Calculated properties

Au16Pt3PdU4 (P-43m)
functional: PBEsol
calculated band gap: 0.00 eV

Cu5Pt (P2/m)
functional: PBEsol
average volume per atom: 12.1 Å³/atom

PdAgS4 (P2/c), (010) surface, 11.6 Å film
functional: HSE06
calculated band gap: 0.00 eV

AlVTi4 (Amm2)
functional: r2SCAN
remark: doubtful: the cell and its end members may not have kept one structure
E_mix (ref. V5Al and Ti5Al, both Cmmm): 40.39 meV per atom

ordered Sn0.25Si1.25Ge0.5C (Pmm2), neutral Ge_Sn defect, 48 atoms per supercell, pure elements as reference
functional: PBEsol
E_f: -0.73 eV

Co5Ru4NbTa2 (Pm), neutral V_Ta defect (next to 6 Co and 6 Ru), 24 atoms per supercell, pure elements as reference
functional: PET-OMat-S (machine-learned potential)
E_f: 4.11 eV

Ni5Ir (P-62m), neutral Ni_Ir defect, supercell of 36 atoms, under iridium-rich conditions
functional: r2SCAN
E_f: 0.21 eV

Sc3In2Ga2N7 (R3m)
functional: PBEsol
static dielectric constant ε0: 46.5

RuVMoZr3Si3 (Pm)
functional: r2SCAN
electronic density of states near the Fermi level (within about 0.4 eV): 0.494 states/eV per atom
spin polarization near the Fermi level: -28.63 %
largest on-site spin moment: 1.799 Bohr magnetons
E_mix (ref. Zr3MoRu2Si3 and Zr3MoV2Si3, both Amm2): 15.35 meV per atom

Mo11Ti (C2/m), Hf_Mo defect (site 4 of 5), 1/33 substitution
functional: PBEsol
electronic density of states near the Fermi level (within about 0.4 eV): 0.570 states/eV per atom

Zr3Hf4CN6 (Cm), F_N defect (site 6 of 6), 1/18 substitution
functional: PBEsol
ΔE_sub: 0.56 eV

Cu2NpGe2 (I4/mmm), (100) facet, 6.0 Å thick
functional: LDA
net magnetic moment μ: 0.87 μB/atom

Ge2As2Te5 (P-3m1), Mo_Ge defect, 1/8 substitution
functional: r²SCAN+rVV10
remark: doubtful: the moment doesn't fit the electron count, so bands are partly filled on this k-mesh
total spin magnetic moment of the cell: 3.533 Bohr magnetons
largest on-site spin moment: 2.312 Bohr magnetons

BiSnAg (F-43m), neutral Sn_i defect, 24 atoms per supercell, pure elements as reference
functional: SCAN
remark: doubtful: it includes the strain energy of another functional's geometry
E_f: 1.32 eV

Ti3RhCo2Ir6 (P2/m)
functional: PBEsol
average volume per atom: 13.4 Å³/atom

ordered K1.5Na0.5FeO4 (P-3m1), Mn_Fe defect, 1/4 substitution
functional: r2SCAN
total spin magnetic moment of the cell: 7 Bohr magnetons
largest on-site spin moment: 1.342 Bohr magnetons

SnCdPbTe3 (Imm2), (100) facet, 6.6 Å thick
functional: HSE06
remark: doubtful: it includes the strain energy of another functional's geometry
surface energy per unit area: 0.45 J/m²

MgCsH3 (R-3m), Na_Mg defect (site 1 of 2), 16.7% Na substitution
functional: mBJ
calculated largest gap near EF: 4.288 eV
calculated highest occupied to lowest unoccupied eigenvalue gap: 0.000 eV

BaRuIrGe2 (I-4m2), (100) surface, 4.3 Å film
functional: HISS
remark: doubtful: it includes the strain energy of another functional's geometry
surface energy per unit area: 1.56 J/m²

Cu2Ni (P-3m1), (0001) facet, 12.2 Å thick
functional: HSE06
calculated band gap: 0.00 eV

ZnAu2Y3 (P4/mmm), (110) facet, 5.0 Å thick
functional: HSEsol
electronic density of states near the Fermi level (within about 0.2 eV): 0.821 states/eV per atom

CdSe (P42/mnm), (001) surface, 6.5 Å film
functional: HSE06
ionisation energy: 6.06 eV
measured: CdSe (wurtzite, P63mc): ionisation energy 6.62 eV (photothreshold)

Al3NiY3Ge2 (P31m), Ga_Ge defect, 1/6 substitution
functional: AM05
remark: doubtful: it includes the strain energy of another functional's geometry
ΔE_sub: 0.36 eV

Tc2P3 (C2/m)
functional: r2SCAN
electronic density of states near the Fermi level (within about 0.4 eV): 0.290 states/eV per atom

TiGeO4 (P21/c)
functional: r2SCAN
minimum interatomic distance: 1.876 Å

AlNiRuTi (F-43m), neutral Al_Ru defect, 32 atoms per supercell, pure elements as reference
functional: LAK
remark: doubtful: it includes the strain energy of another functional's geometry
E_f: 1.72 eV

GaI2 (gallium(II) iodide) (C2), neutral V_I defect (site 2 of 2), 48 atoms/cell
functional: HSE06
calculated largest gap near EF: 1.422 eV
calculated highest occupied to lowest unoccupied eigenvalue gap: 1.422 eV
total spin magnetic moment of the cell: 1 Bohr magnetons
largest on-site spin moment: 0.299 Bohr magnetons

BaTiSe3 (P3m1), As substituting for Se (9-fold site), 16.7% As
functional: PBEsol
remark: doubtful
total spin magnetic moment of the cell: 0.388 Bohr magnetons
largest on-site spin moment: 0.071 Bohr magnetons

Ag (elemental silver), (311) facet, 9.8 Å thick
functional: mBEEF
workfunction: 4.15 eV
measured: Ag (Fm-3m): work function 4.64 eV

MoVC (P3m1), (11-20) facet, 4.4 Å thick
functional: r²SCAN+SOC
electronic density of states near the Fermi level (within about 0.2 eV): 0.859 states/eV per atom

MnSe (P63mc)
functional: PBEsol+DMFT
remark: not the ground state
calculated band gap: 2.31 eV
measured: MnSe (P63mc): band gap 3.5 eV (nanostructure, optical gap)

ordered TiCoCuGa0.5In0.5 (P-4m2)
functional: SOGGA
calculated band gap: 0.00 eV